r2SCAN run on silver subfluoride (Ag2F) (P-3m1) finished: unit-cell edge length a = 2.995 Å, lattice parameter c = 5.725 Å, ρ_calc = 8.762 g/cm³, nearest-neighbor distance averaged over all atoms = 2.465 Å, minimum nearest-neighbour distance = 2.465 Å [expt.: a = 2.996, c = 5.691 Å (hexagonal, CdI2 type, X-ray powder diffraction), density = 8.57 g/cm³]
PBE+D3(BJ) run on WSeS (P-6m2) finished: unit-cell edge length a = 3.214 Å, lattice parameter c = 12.47 Å
PBE run on TiSiC2 (P6_3mc) finished: unit-cell edge length a = 3.237 Å, lattice parameter c = 10.41 Å, ρ_calc = 3.515 g/cm³, nearest-neighbor distance averaged over all atoms = 1.925 Å, minimum nearest-neighbour distance = 1.886 Å
PBEsol run on Hf2CSn MAX phase (P63/mmc) finished: unit-cell edge length a = 3.300 Å, lattice parameter c = 14.36 Å [expt.: a = 3.3, c = 14.4 Å]
PBEsol run on tungsten digermanide (I4/mmm), Mo_{W}, 1 of 9 replaced finished: unit-cell edge length a = 3.304 Å, lattice parameter c = 8.202 Å, doped-site bond distance d_avg, averaged over the 10 nearest neighbours = 2.704 Å, relative change in volume per atom = -0.073 %
LDA run on AuCu4 (R-3m) finished: unit-cell edge length a = 2.644 Å, lattice parameter c = 30.58 Å, ρ_calc = 12.14 g/cm³, nearest-neighbor distance averaged over all atoms = 2.489 Å, minimum nearest-neighbour distance = 2.451 Å
PBE run on HfTaPd2Si4 (Pm), Pt_{Pd} (site 1 of 2), -1% biaxial strain in the (100) plane (indexed on the ordered cell), 25% Pt doping finished: unit-cell edge length a = 4.951 Å, b lattice parameter = 3.578 Å, lattice parameter c = 7.188 Å, doped-site bond distance d_avg, averaged over the 6 nearest neighbours = 2.605 Å, relative change in volume per atom = 0.050 %
PBEsol run on zirconium dioxide (Pca2_1), Hf_{Zr}, 1 of 8 replaced finished: unit-cell edge length a = 5.252 Å, b lattice parameter = 5.047 Å, lattice parameter c = 5.067 Å, doped-site bond distance d_avg, averaged over the 7 nearest neighbours = 2.137 Å, relative change in volume per atom = -0.371 %
PBEsol run on nickel diselenide (Pa-3) finished: unit-cell edge length a = 5.831 Å [expt.: a = 5.96 Å (pyrite)]
PBE run on RuIr (P4/mmm) finished: unit-cell edge length a = 2.710 Å, lattice parameter c = 3.846 Å
PBEsol run on Pt2Mo-type VNi2 finished: unit-cell edge length a = 2.498 Å, b lattice parameter = 3.517 Å, lattice parameter c = 7.508 Å, ρ_calc = 8.476 g/cm³, nearest-neighbor distance averaged over all atoms = 2.488 Å, minimum nearest-neighbour distance = 2.485 Å [expt.: a = 2.559, b = 3.549, c = 7.641 Å (diffraction, on the paper's own axes)]
PBE run on Al3N2As, (100) film, about 10 Å thick (on the ordered crystal's own axes) finished: unit-cell edge length a = 4.823 Å, b lattice parameter = 10.35 Å, nearest-neighbor distance averaged over all atoms = 1.971 Å, thickness t measured between outermost atomic centres = 9.834 Å